Calculated properties

## monoclinic C₁₀H₆O₆ (#15), at 6 GPa
HSE06+D3(BJ) results
V/N: 8.1 Å3/atom
measured: C10H6O6 (C2/c) at ambient pressure: volume 10.47 Å³/atom (296 K, diffraction)

## rhombohedral ordered HgSi₀.₂₅Ge₀.₇₅ (#160)
DFT-r2SCAN results
V/N: 26.4 Å3/atom